DFT results

According to DFT-HSE06, Rb₄HCl₂Br [P2/m] has a theoretical band gap of 4.44 eV.
According to DFT-r2SCAN, zinc tin diphosphide [P-4m2] ((001) plane strained biaxially by -0.8%) has a ΔE vs. the undeformed cell of 1.152 meV per atom and an avg. in-plane stress (+ = tension) of -0.963 GPa.
According to SevenNet-0 (machine-learned potential), Au₂CuSn [R3m] ((10-10) biaxial strain, ε_∥ = -1.5%, ε_⊥ = 0) (remark: without LO-TO splitting) has a top zone-centre optical mode of 184 cm-1.
According to r2SCAN+SOC, Y₃GaN [Pm-3m] (+1.6% [001] uniaxial strain) has a theoretical band gap of 0.00 eV.
According to DFT-PBEsol, lithium hexafluorogermanate [P-31m] has a ΔE_f of -2.74 eV atom⁻¹.
At the DFT-HSE06 level, Ba3PbZr2O9 [P-3m1] shows an effective mass of electrons of 0.66 m_e.
According to SevenNet-l3i5+D3(BJ) (machine-learned potential), ordered Mg₀.₂₅Cd₀.₅Zn₀.₂₅Te [R3m] has a V/N of 32.6 Å³ per atom.
According to r2SCAN+D3(BJ), CaMgYWO₆ [Cm] has a V/N of 12.4 Å³ per atom.
At the r2SCAN+SOC level, Mg₄PdAg₂ [R-3m] shows a ΔE_f of -0.30 eV atom⁻¹.
According to TM, Pb3Hg2SeTe4 [R-3m] has a V/N of 30.1 Å³ per atom.
At the DFT-PBEsol level, K2ZnPbO4 [P2/m] shows a wavenumber of the lowest-lying optical phonon at the Brillouin zone centre (negative if imaginary) of 86.36 cm-1.
According to SOGGA, Ta3MoGa2C2 [P3m1] has a density of states within about 0.2 eV of the Fermi energy of 0.418 states/eV per atom.
At the PET-MAD-S 1.6 (machine-learned potential) level, La₂PdCuZn₄ [Amm2] (remark: without LO-TO splitting) shows a top zone-centre optical mode of 171 cm-1.
At the PET-MAD-S 1.6 (machine-learned potential) level, ordered SnSb₀.₅As₂.₅ [Fmm2] (remark: doubtful: the cell and its end members may not have kept one structure) shows a formation energy referenced to the Pmm2 phases of SnSb₃ and SnAs₃ of -21.68 meV per atom.
At the DFT-PBEsol level, KHI₂ [I4/mcm] ((001) plane strained biaxially by +3%) shows a ΔE vs. the undeformed cell of 5.025 meV per atom and an avg. in-plane stress (+ = tension) of 0.764 GPa.
At the PET-OMAD-S (machine-learned potential) level, HgPb₂Sn₂Te₅ [Imm2] shows a ΔE_f of -0.27 eV atom⁻¹.
At the DFT-r2SCAN level, Co2Si [P-62m] shows a wavenumber of the lowest-lying optical phonon at the Brillouin zone centre (negative if imaginary) of 133.8 cm-1.
At the DFT-r2SCAN level, GaAl3N4 [Cm] (-1% biaxial strain in the (001) plane) shows a V/N of 10.5 Å³ per atom.
At the DFT-r2SCAN level, TiW [P4/nmm] shows a density of states within about 0.2 eV of the Fermi energy of 1.336 states/eV per atom, a ⟨v_F⟩ of 3.317 10⁵ m/s, a G_H of 68.90 GPa, a Young's modulus E in the Hill approximation of 183.7 GPa, a C11 of 335.5 GPa and a C12 of 116.1 GPa.
According to MACE-MPA-0 (machine-learned potential), Zr2CrMn2Fe [C2/m] has a V/N of 14.8 Å³ per atom.
According to MACE-MPA-0 (machine-learned potential), epsilon-bismuth trioxide [Pccn] ((100) plane strained biaxially by +3%) (remark: doubtful: it relaxed to a cell whose proportions differ from the given one's by over 8%) has a V/N of 20.9 Å³ per atom. Experiment gives unstrained Bi2O3 (Pccn) a volume of 17.62 Å³/atom (293 K, diffraction).
According to r2SCAN+SOC, CsRb₂TlCl₆ [R3] has a ΔE_f of -1.72 eV atom⁻¹.
According to DFT-HSE06, karelianite (vanadium trioxide) ((10-10) plane strained biaxially by -3.6%) has a V/N of 9.8 Å³ per atom. In the lab, unstrained V2O3 (R-3c) shows a volume of 9.88 Å³/atom (diffraction).
According to DFT-r2SCAN, Mg₂VTaN₄ [P2/m] (with the lattice vectors of Mg₂TiTaN₄) has a magnetic moment of 0.24 μB/atom.